DFT results

Calculations on Rb2TlCl5 [I4mm] (on the lattice of Cs2TlCl5) with HSE06 yield a ⟨d_NN⟩ of 2.755 Å and an average nearest-neighbor distance at the 10-coordinate Rb site of 3.798 Å.
Calculations on TiNi6Pb [P4/mmm] with r2SCAN yield a calculated electronic band gap of 0.0 eV.
With r²SCAN+D3(BJ), we obtain for Ca2CdO3 [Immm] a total (electronic + ionic) dielectric constant of 14.
With r2SCAN, we obtain for C4H5N3O2 [P1] (+1% uniaxial strain along [010]) a calculated electronic band gap of 2.5 eV.
Calculations on VFe2C [Pna21] (-1.5% uniaxial strain along [100]) with r2SCAN (remark: doubtful) yield a N(E) within ~0.4 eV of E_F of 0.620 states/eV per atom, a near-E_F spin polarization of -34.00 %, a maximum local spin moment of 2.319 Bohr magnetons, an energy difference ΔE with respect to the unstrained lattice of 1.808 meV per atom and a uniaxial stress σ (positive in tension) of -3.573 GPa.
Calculations on RuIr2Co [Pmmm] (spins up-up-down) with MS0 (remark: doubtful) yield a relative energy vs. the run started with all spins parallel of 28.70 meV per Co atom.
With PBEsol, we obtain for TiRuAl [Amm2] a N(E) within ~0.4 eV of E_F of 1.009 states/eV per atom.
In experiments on Co2N (Pnnm), the volume is 9.52 Å³/atom (diffraction). With PBEsol, we obtain for dicobalt nitride (Co2N) [P-31m] an atomic volume of 9 Å^3/atom.
With PBEsol, we obtain for MgZn2 [C2/c] a N(E) within ~0.2 eV of E_F of 0.253 states/eV per atom.
Calculations on Mg6ZnAl [Cmmm] (P4/mmm order) with r2SCAN yield an atomic volume of 20 Å^3/atom.
Calculations on krypton (Kr) [P63/mmc] (at 1 GPa) with HSE06+D3 yield an atomic volume of 43 Å^3/atom.
Calculations on W7Si [Fmmm] with PBEsol (remark: doubtful: it relaxed to a cell whose proportions differ from the given one's by over 8%) yield a ΔE_f of 0.0 eV per atom.
Calculations on Cu2Ga4S6IBr [P1] (at 4.5 GPa) with HSE06 yield a maximum first-shell bond length around gallium of 2.498 Å and a relative change in volume ΔV/V_0 of -7.842 %.
With WC, we obtain for V6WMo [P4/mmm] a N(E) within ~0.2 eV of E_F of 1.439 states/eV per atom.
Calculations on vanadium monosulfide (VS) [I41md] with r2SCAN yield a c13 of 96.99 GPa, a c33 of 294.1 GPa, a c44 of 108.3 GPa, a Poisson's ratio (Hill) of 0.226, a polycrystalline longitudinal sound velocity of 7.996 km s⁻¹ and a polycrystalline shear wave velocity of 4.755 km s⁻¹.
With rSCAN, we obtain for Ba2BiVN4 [P4mm] (at 8 GPa) a calculated electronic band gap of 0.0 eV.
With MACE-MPA-0 (machine-learned potential), we obtain for LiIr2AgO6 [R3] (+2% uniaxial strain along [11-20]) an energy difference ΔE with respect to the unstrained lattice of 1.812 meV per atom and a uniaxial stress σ (positive in tension) of 2.684 GPa.
Calculations on Hg2ZnSTe2 [I-4m2] with Stillinger-Weber (force field) yield a c44 of 21.36 GPa, a Poisson's ratio (Hill) of 0.348, a polycrystalline longitudinal sound velocity of 3.197 km s⁻¹, a polycrystalline shear wave velocity of 1.545 km s⁻¹ and a Θ_D (elastic) of 168.6 K.
With PET-OMat-S (machine-learned potential), we obtain for Ir7Ni [Fm-3m] a ΔE_f of 0.0 eV per atom.
Calculations on YGaSnSi [P4/mmm] with HSE06 yield a lowest optical phonon frequency at Γ (imaginary shown as negative) of 55.07 cm-1.
With BEEF-vdW, we obtain for TlCuSe [P63/mmc] a Poisson's ratio (Hill) of 0.300, a polycrystalline longitudinal sound velocity of 2.829 km s⁻¹, a polycrystalline shear wave velocity of 1.513 km s⁻¹ and a Θ_D (elastic) of 170.8 K.
With SCAN, we obtain for KGaPbS4 [I-4] (on the lattice of KGaSnS4) a calculated lowest direct band-gap energy E_dir of 2.147 eV.
Calculations on Ag3GeF7 [R3m] (-3% uniaxial strain along [11-20]) with GW (G₀W₀@HSE06) yield a calculated lowest direct band-gap energy E_dir of 4.023 eV.
Calculations on wurtzite-stannite copper zinc tin sulfide with GAM yield a median photon energy hν for optical transitions of 4.661 eV.
Calculations on Ni3Ag [Pmm2] with SevenNet-l3i5 (machine-learned potential) yield a Hill shear modulus of 48.87 GPa, an E_Hill of 133.5 GPa, a Poisson's ratio (Hill) of 0.366, a polycrystalline longitudinal sound velocity of 4.992 km s⁻¹, a polycrystalline shear wave velocity of 2.295 km s⁻¹ and a Θ_D (elastic) of 329.9 K.
With PET-OMAD-S+D3(BJ) (machine-learned potential), we obtain for ScSF [P4/nmm] a Hill shear modulus of 76.38 GPa, an E_Hill of 192.1 GPa, a c11 of 216.4 GPa, a c12 of 99.79 GPa, a c13 of 75.14 GPa and a c33 of 256.1 GPa.
Calculations on divanadium nitride (V2N) [P42/mnm] with AM05 yield a N(E) within ~0.2 eV of E_F of 0.855 states/eV per atom.
Calculations on Zr5Cu2Al [I4/mmm] with r2SCAN yield an atomic volume of 19 Å^3/atom.
Calculations on Co2Cu [P2/m] with PBEsol yield an atomic volume of 11 Å^3/atom.
In experiments on unstrained LaFeO3 (orthorhombic perovskite, Pnma), the saturation moment per atom is 0.0088 μB (single crystal, in a saturating field, weak ferromagnetic moment of canted antiferromagnet). With r2SCAN, we obtain for lanthanum orthoferrite (LaFeO3) [Imma] (-0.8% biaxial strain in the (001) plane) a net magnetic moment μ of 1.0 Bohr magnetons per atom.
With PBEsol, we obtain for Ba4GeBr10 [I4/m] a calculated electronic band gap of 3.0 eV.
With SevenNet-0 (machine-learned potential), we obtain for Cr3Sn [Pm-3n] (on the lattice of Cr3Al) a Hill shear modulus of 61.05 GPa, an E_Hill of 174.8 GPa, a c11 of 573.8 GPa, a c12 of 353.0 GPa, a c44 of 40.14 GPa and a Poisson's ratio (Hill) of 0.432.